Calculated properties

Q: What does SevenNet-l3i5+D3(BJ) (machine-learned potential) give for monoclinic SbVBr8 in P2 (remark: without LO-TO splitting)?
A: The highest zone-center phonon frequency is 328 cm-1.

Task: estimate the DFT-r2SCAN result for CsCl-type CoTi.
Answer: volume 13.4 Å³/atom

Task: estimate the PBE+D3(BJ) result for PbSiO3 in Pm-3m (+0.8% biaxial strain in the (111) plane).
Answer: mean electronic relative permittivity 5.889, long-wavelength refractive index (mean over directions) 2.427 and birefringence (extraordinary less ordinary index) 0.001
Experiment gives unstrained PbSiO3 (alamosite, P2/c) a size of the birefringence of 0.021 (single crystal, at 589 nm). Experiment gives unstrained PbSiO3 (monoclinic) a refractive index of 1.961 (at 589 nm, single value).

Q: What does DFT-r2SCAN give for orthorhombic ZrSi2O6 in C222 (pressure: 1.5 GPa)?
A: The volume is 16.8 Å³/atom.

Q: What does DFT-PBE give for tetragonal Bi2MnAlO6 in P4/mmm (pressure: 8 GPa)?
A: The density of states within about 0.2 eV of the Fermi level is 0.183 states/eV per atom, the spin polarisation near the Fermi level is -15.90 % and the largest spin moment on one atom is 3.266 μB.

Q: What does DFT-PBE give for Ir2NiCu in I4/mmm?
A: The resistivity times mean free path, ρλ (in the basal plane) is 5.469 10⁻¹⁶ Ω m² and the resistivity times mean free path, ρλ (along c) is 7.164 10⁻¹⁶ Ω m².

Task: estimate the PET-OMat-S (machine-learned potential) result for Zn2SSe in P3m1.
Answer: volume 21.9 Å³/atom

Task: estimate the HSE06@PBE result for Ruddlesden-Popper Sr2SnO4 in I4/mmm (+2.4% biaxial strain parallel to (100)).
Answer: theoretical smallest direct gap 4.517 eV
In experiments on unstrained Sr2SnO4 (Cmce), the optical gap is 4.6 eV (roughly, at an unstated temperature, by optical absorption).

Q: What does optB88-vdW give for tetragonal Fe6PtAg in P4/mmm?
A: The density of states within about 0.2 eV of the Fermi level is 1.090 states/eV per atom, the spin polarisation near the Fermi level is -51.68 % and the largest spin moment on one atom is 2.573 μB.

Q: What does DFT-PBEsol give for orthorhombic HfTa3CN3 in Amm2?
A: The density of states within about 0.2 eV of the Fermi level is 0.289 states/eV per atom.

Task: estimate the r2SCAN+rVV10 result for orthorhombic Nb2MoRu3Si3 in Amm2.
Answer: density of states within about 0.2 eV of the Fermi level 0.657 states/eV per atom

Q: What does MACE-MPA-0 (machine-learned potential) give for trigonal CuCdScO3 in P3m1 (remark: without LO-TO splitting)?
A: The highest zone-center phonon frequency is 455 cm-1.